First-principles data

formula; space group; system; functional; remark; result; experiment
PbSn4Se5; I4/mmm; (100) surface, 8.6 Å film; LDA; -; CBM depth below vacuum 4.10 eV; -
In3GaSe3S; P3m1; (0001) biaxial strain ε∥ = -1.5%, ordered-cell indexing; PBE+D3(BJ); -; "cell parameter a 3.867 Å; c-axis length 16.60 Å"; -
(1 0 0)-oriented Al3N2As surface; Imm2; t_film = 8.2 Å; GGA-PBE; -; γ_surf 0.88 J m-2; -
LaAc3; -; (111)-oriented film, ~9 Å thick, outermost Ac replaced by Ag; r2SCAN+SOC; -; calculated E_gap 0.00 eV; -
Ge2Si; P3m1; neutral germanium vacancy (VGe) (site 7 of 8), calculated in a cell of 36 atoms; GGA-PBE; -; calculated E_LUMO − E_HOMO 0.000 eV; -
Cu2InAlO4; P2/m; neutral In-on-Al antisite, 32-atom cell, from the pure elements; GGA-PBEsol; doubtful; defect formation energy 3.74 eV; -
nickel tungstate (NiWO4); P2/c; -; GGA-PBE; -; magnetic moment 0.33 μB/atom; -
argutite (germanium dioxide); -; -; GGA-PBE; -; volume 9.7 A^3/atom; volume 9.22 Å³/atom (diffraction)
ordered Nb3Al0.5Ga0.5; Pm-3; -; r²SCAN; -; "density 7.851 g/cm³; average nearest-neighbor distance ⟨dNN⟩ 2.633 Å; cell parameter a 5.172 Å; mean bond length at the Ga site for 12-fold coordination 2.900 Å; mean bond length at the Al site for 12-fold coordination 2.883 Å"; -
Ca2Mg4As3N; Cm; -; PET-MAD-S 1.6 (machine-learned potential); -; E_f -0.99 eV/atom; -
ordered RuGe0.5Si0.5; Pmn2_1; -; GGA-PBEsol; without LO-TO splitting; highest Γ-point phonon frequency 396 1/cm; -
(11-20)-oriented Al3BAs4 surface; R3m; t_film = 7.7 Å; LDA; -; γ_surf 0.73 J m-2; -
Ta2VN3; P-62m; -; r²SCAN; -; near-Fermi-level density of states (DOS, window half-width ≈ 0.2 eV) 0.173 states/eV per atom; -
Cs4SnPb3Cl12; Im-3m; -; PBE+D3(BJ); -; direction-averaged hole mass mh (harmonic mean) 0.157 m0; -
(10-10)-oriented wurtzite cadmium telluride surface; -; t_film = 11.9 Å; GGA-PBEsol; -; CBM depth below vacuum 4.04 eV; CdTe (cubic, F-43m): electron affinity 4.28 eV
KMgAs; Pmmn; under -3% of biaxial strain in the (100) plane (on the ordered crystal's own axes); GGA-PBE; -; "calculated largest energy gap near the Fermi level 1.238 eV; calculated E_LUMO − E_HOMO 1.238 eV"; -
WMo2S6; Cm; -; GGA-PBEsol; -; calculated E_gap 0.78 eV; -
indium (In); Im-3m; (1 1 0) surface plane, t_film = 15.7 Å; GGA-PBE; doubtful; near-Fermi-level density of states (DOS, window half-width ≈ 0.2 eV) 0.565 states/eV per atom; -
Li2CS2O; Cc; -; GGA-PBEsol; -; volume 14.8 A^3/atom; -
W2IrPt; Pmm2; neutral platinum vacancy (VPt), 32 atoms per supercell, pure elements as reference; PET-OMAD-S (machine-learned potential); -; defect formation energy 3.50 eV; -
(11-20)-oriented ferroelectric lithium niobate surface; -; t_film = 7.7 Å; optB88-vdW; -; CBM depth below vacuum 4.50 eV; LiNbO3 (R3c): electron affinity 1.5 eV
Sb2SeTe2; R3m; two-dimensional crystal, 2 monolayers; RPBE+D3(BJ); doubtful; ionization energy 4.38 eV; -
(0 1 0)-oriented In3P2As surface; Imm2; t_film = 12.6 Å; r²SCAN; -; "average nearest-neighbor distance ⟨dNN⟩ 2.554 Å; film thickness (nucleus to nucleus) 11.02 Å; smallest interatomic separation 2.524 Å"; -
wurtzite SiGe; P63mc; -; r²SCAN; -; volume 21.3 A^3/atom; -
Mo; Im-3m; -; r2SCAN+D3(BJ)-ATM; -; "near-Fermi-level density of states (DOS, window half-width ≈ 0.2 eV) 0.564 states/eV per atom; average Fermi velocity 8.347 10⁵ m/s"; -
Na2TaO3; C2/m; lead-on-sodium substitution (PbNa) (site 2 of 3), 1/12 substitution; GGA-PBEsol; -; substitution energy 4.36 eV; -
(1 0 0)-oriented ordered Cd0.2Zn0.8Se surface; I-4m2; t_film = 6.1 Å; GGA-PBEsol; -; ionization energy 5.55 eV; -
PbSnNF; Pmm2; two-dimensional crystal, 3 monolayers; LDA; -; near-Fermi-level density of states (DOS, window half-width ≈ 0.2 eV) 0.275 states/eV per atom; -
zirconium pentatelluride (ZrTe5); Cmcm; neutral zirconium vacancy (VZr), calculated in a cell of 36 atoms; HSEsol; -; calculated E_LUMO − E_HOMO 0.000 eV; -
(1 1 0)-oriented fcc copper surface; -; t_film = 7.5 Å; LDA; doubtful; near-Fermi-level density of states (DOS, window half-width ≈ 0.2 eV) 0.339 states/eV per atom; -
IGZO (InGaZnO4); R3m; cadmium-on-zinc substitution (CdZn), 1/7 substitution; SevenNet-0 (machine-learned potential); -; substitution energy 1.01 eV; -
ordered Sn0.5Si2.5N4; Pm; neutral nitrogen vacancy (VN) (site 4 of 8), calculated in a cell of 28 atoms; PBEsol+D3(BJ); doubtful; "net spin magnetic moment per cell 0.499 μB; largest atomic spin magnetic moment 0.122 μB"; -